Simulation summary

r²SCAN+rVV10 run on N1 Sb1 Sr3 (P63/mmc, #194) finished: bandgap pressure coefficient α_P = -8.9 meV/GPa, computed derivative of the band gap with respect to ln V = 0.32 eV, computed direct band gap deformation potential ∂E_g,dir/∂ln V = -1.86 eV, B = 36.3 GPa
r²SCAN+U run on F6 Mn1 Na1 Rb2 (I4/mmm, #139) finished: bandgap pressure coefficient α_P = -11.9 meV/GPa, computed derivative of the band gap with respect to ln V = 0.55 eV, computed direct band gap deformation potential ∂E_g,dir/∂ln V = 0.57 eV, logarithmic volume derivative of the magnetic moment = 0.04, B = 46.6 GPa
DFT-r2SCAN run on Ag2 F2 S1 Se1 Sr2 (P4mm, #99) finished: bandgap pressure coefficient α_P = 41.6 meV/GPa, computed derivative of the band gap with respect to ln V = -2.54 eV, computed direct band gap deformation potential ∂E_g,dir/∂ln V = -2.54 eV, B = 61.1 GPa
r²SCAN+U run on La1 O8 Sr3 V2 (Amm2, #38) finished: bandgap pressure coefficient α_P = -10.3 meV/GPa, computed derivative of the band gap with respect to ln V = 1.49 eV, computed direct band gap deformation potential ∂E_g,dir/∂ln V = 1.27 eV, logarithmic volume derivative of the magnetic moment = 0.05, B = 144 GPa
r²SCAN+U run on Sr(VO)2(PO4)2 (Fdd2) finished: bandgap pressure coefficient α_P = -22.5 meV/GPa, computed derivative of the band gap with respect to ln V = 2.57 eV, computed direct band gap deformation potential ∂E_g,dir/∂ln V = 3.07 eV, logarithmic volume derivative of the magnetic moment = 0.33, B = 114 GPa
DFT-r2SCAN run on Au1 Ga1 Hf1 (F-43m, #216) finished: bandgap pressure coefficient α_P = 7.6 meV/GPa, computed derivative of the band gap with respect to ln V = -1.04 eV, computed direct band gap deformation potential ∂E_g,dir/∂ln V = -0.65 eV, B = 137 GPa
r²SCAN+rVV10 run on C3H5BrCuN3S (P21/c, #14) finished: bandgap pressure coefficient α_P = -22.5 meV/GPa, computed derivative of the band gap with respect to ln V = 0.35 eV, computed direct band gap deformation potential ∂E_g,dir/∂ln V = 0.15 eV, B = 15.5 GPa
r²SCAN+rVV10 run on Se4 Sn3 Sr1 (Pm, #6) finished: bandgap pressure coefficient α_P = -56.8 meV/GPa, computed derivative of the band gap with respect to ln V = 1.78 eV, computed direct band gap deformation potential ∂E_g,dir/∂ln V = 1.50 eV, B = 31.3 GPa
r²SCAN+rVV10 run on C6H15BaO13P3 (P-1, #2) finished: bandgap pressure coefficient α_P = -87.3 meV/GPa, computed derivative of the band gap with respect to ln V = 2.34 eV, computed direct band gap deformation potential ∂E_g,dir/∂ln V = 2.36 eV, B = 26.8 GPa
DFT-r2SCAN run on ordered In0.5Al0.5P (P-4m2, #115) finished: bandgap pressure coefficient α_P = -21.6 meV/GPa, computed derivative of the band gap with respect to ln V = 1.71 eV, B = 79.1 GPa
DFT-r2SCAN run on As1 Cl1 Cu2 O4 (P21/m, #11) finished: bandgap pressure coefficient α_P = -70.1 meV/GPa, computed derivative of the band gap with respect to ln V = 4.37 eV, computed direct band gap deformation potential ∂E_g,dir/∂ln V = 4.26 eV, logarithmic volume derivative of the magnetic moment = 0.16, B = 62.3 GPa
r²SCAN+rVV10 run on Bi1 Na3 (Fm-3m, #225) finished: bandgap pressure coefficient α_P = 141 meV/GPa, computed derivative of the band gap with respect to ln V = -3.10 eV, computed direct band gap deformation potential ∂E_g,dir/∂ln V = -3.10 eV, B = 22.0 GPa
r²SCAN+rVV10 run on C2H20CuLi2N6O22P6 (P-1) finished: bandgap pressure coefficient α_P = -54.8 meV/GPa, computed derivative of the band gap with respect to ln V = 1.58 eV, computed direct band gap deformation potential ∂E_g,dir/∂ln V = 1.58 eV, B = 28.9 GPa
DFT-r2SCAN run on Ca1 F5 Pd1 (C2/c, #15) finished: bandgap pressure coefficient α_P = -22.4 meV/GPa, computed derivative of the band gap with respect to ln V = 1.69 eV, computed direct band gap deformation potential ∂E_g,dir/∂ln V = 1.13 eV, logarithmic volume derivative of the magnetic moment = 0.45, B = 75.5 GPa
DFT-r2SCAN run on Cs2 Li1 O4 V1 (Cmc21, #36) finished: bandgap pressure coefficient α_P = 13.8 meV/GPa, computed derivative of the band gap with respect to ln V = -0.44 eV, computed direct band gap deformation potential ∂E_g,dir/∂ln V = -0.53 eV, B = 31.9 GPa
DFT-r2SCAN run on Al1 Hf2 Ni2 Sb1 (I-42d, #122) finished: bandgap pressure coefficient α_P = 7.3 meV/GPa, computed derivative of the band gap with respect to ln V = -1.02 eV, computed direct band gap deformation potential ∂E_g,dir/∂ln V = -1.21 eV, B = 139 GPa
DFT-r2SCAN run on garnet-type Ca3In2Ge3O12 finished: bandgap pressure coefficient α_P = 41.7 meV/GPa, computed derivative of the band gap with respect to ln V = -5.42 eV, computed direct band gap deformation potential ∂E_g,dir/∂ln V = -5.42 eV, B = 130 GPa
r²SCAN+rVV10 run on C14H18Ag2I4N2 (P-1, #2) finished: bandgap pressure coefficient α_P = 57.5 meV/GPa, computed derivative of the band gap with respect to ln V = -0.73 eV, computed direct band gap deformation potential ∂E_g,dir/∂ln V = -0.92 eV, B = 12.7 GPa
r²SCAN+rVV10 run on C18H20MnN4O6S2 (P-1, #2) finished: bandgap pressure coefficient α_P = 2.0 meV/GPa, computed derivative of the band gap with respect to ln V = -0.03 eV, computed direct band gap deformation potential ∂E_g,dir/∂ln V = -0.24 eV, logarithmic volume derivative of the magnetic moment = -0.03, B = 16.0 GPa
r²SCAN+rVV10 run on Au1 Ba1 S6 (P-1, #2) finished: bandgap pressure coefficient α_P = -45.3 meV/GPa, computed derivative of the band gap with respect to ln V = 1.10 eV, computed direct band gap deformation potential ∂E_g,dir/∂ln V = 0.43 eV, logarithmic volume derivative of the magnetic moment = 0.82, B = 24.3 GPa
r²SCAN+rVV10 run on vacancy-ordered double perovskite Rb2TeBr6 finished: bandgap pressure coefficient α_P = -133 meV/GPa, computed derivative of the band gap with respect to ln V = 2.23 eV, computed direct band gap deformation potential ∂E_g,dir/∂ln V = 1.22 eV, B = 16.8 GPa [experiment: bulk modulus 15.25 GPa (powder, synchrotron X-ray diffraction to 6.8 GPa)]
DFT-r2SCAN run on BaOsF6 (R-3) finished: bandgap pressure coefficient α_P = -3.8 meV/GPa, computed derivative of the band gap with respect to ln V = 0.16 eV, computed direct band gap deformation potential ∂E_g,dir/∂ln V = 0.19 eV, logarithmic volume derivative of the magnetic moment = 0.02, B = 41.4 GPa
DFT-r2SCAN run on Ba2 Ge1 O4 (P21/m, #11) finished: bandgap pressure coefficient α_P = 117 meV/GPa, computed derivative of the band gap with respect to ln V = -5.53 eV, computed direct band gap deformation potential ∂E_g,dir/∂ln V = -5.58 eV, B = 47.1 GPa
r²SCAN+rVV10 run on As1 S2 (P21, #4) finished: bandgap pressure coefficient α_P = -85.2 meV/GPa, computed derivative of the band gap with respect to ln V = 1.51 eV, computed direct band gap deformation potential ∂E_g,dir/∂ln V = 1.51 eV, B = 17.7 GPa